## VRh in P2/m, -1% (001) biaxial strain
vdW-DF3-opt2 results
volume: 13.2 Å³ per atom
observed: unstrained VRh (P4/mmm): volume 13.58 Å³/atom (diffraction)

## Cs2GeCl5Br in I4mm, -0.8% [110] uniaxial strain
HSE06 results
lowest optical phonon at the zone centre (negative if imaginary): 39.53 cm⁻¹

## 3R-molybdenum ditelluride, at p = 6 GPa
PBEsol on HSE06 bands + SOC results
hole mobility at 300 K (mean over directions): 28.11 cm²/(V s)
hole mobility at 300 K (in the basal plane): 38.72 cm²/(V s)
hole mobility at 300 K (along c): 6.909 cm²/(V s)

## CdZn3O4 in P-4m2
vdW-DF2 results
lowest optical phonon at the zone centre (negative if imaginary): 69.37 cm⁻¹

## Sr2Mg2PdPtSi4 in C222
r2SCAN+SOC results
calculated band gap: 0.00 eV

## Rb2WOCl5 in I4mm, +1.5% [001] uniaxial strain
r2SCAN+D3(BJ) results
volume: 26.2 Å³ per atom

## V4MoC4 in I4/m
HSEsol+SOC results
calculated band gap: 0.00 eV

## yttrium pyrogermanate in C2/m, +2% (001) biaxial strain
DD-RSH-CAM results
calculated band gap: 7.76 eV